First-principles data

We ran hybrid DFT (HSE06) on Fe2P-type Pt2Ge and found that its cell volume per atom is 15 Å^3/atom. When Cu2B2S2TeSe (C2, no. 5) is calculated with hybrid DFT (HSE06), the cell volume per atom is 17 Å^3/atom. When Ta2HfVC3 (tantalum hafnium vanadium carbide) (P1, no. 1) is calculated with DFT-PBEsol, the cell volume per atom is 12 Å^3/atom. When intermetallic ScIr2Ga4 (R-3m, no. 166) is calculated with DFT-PBEsol, the cell volume per atom is 16 Å^3/atom. We ran PET-OMat-S (machine-learned potential) on In2Ga2P3Sb (Cm, no. 8) and found that its cell volume per atom is 26 Å^3/atom. We ran MS1 on Sr3SiO (Imma, no. 74) and found that its cell volume per atom is 26 Å^3/atom. In the lab, Sr3SiO (Pnma) shows a volume of 25.54 Å³/atom (diffraction). We ran MACE-MPA-0+D3(BJ) (machine-learned potential) on SnLaBiPbO6 (R3) and found that its cell volume per atom is 16 Å^3/atom. When InGaSTe (R3m, no. 160) is calculated with rVV10, the cell volume per atom is 30 Å^3/atom. When intermetallic TaWMo2 (Immm, no. 71) is calculated with r2SCAN+SOC, the cell volume per atom is 16 Å^3/atom. We ran DFT (r2SCAN) on ZnHg2SeTe2 (C2) and found that its cell volume per atom is 29 Å^3/atom. We ran DFT (r2SCAN) on LaZnRhGe2 (lanthanum zinc rhodium germanide) (I-4m2, no. 119) and found that its cell volume per atom is 19 Å^3/atom. When Ru3Pt2NiAl2 (P4/mmm) is calculated with DFT-PBEsol, the cell volume per atom is 13 Å^3/atom. When intermetallic LaZn4 (Cmcm, no. 63) is calculated with MACE-MPA-0 (machine-learned potential), the cell volume per atom is 20 Å^3/atom. In experiments on it, the volume is 20.01 Å³/atom (296 K, diffraction). When Cd3Zn3S4Se2 (C2) is calculated with DFT-PBEsol, the cell volume per atom is 23 Å^3/atom. When intermetallic TaRuCoGa (F-43m, no. 216) is calculated with DFT-PBEsol, the cell volume per atom is 14 Å^3/atom. We ran DFT-PBEsol on FeSi-type osmium monosilicide (P2_13, no. 198) and found that its cell volume per atom is 13 Å^3/atom. In experiments on it, the volume is 13.22 Å³/atom (diffraction).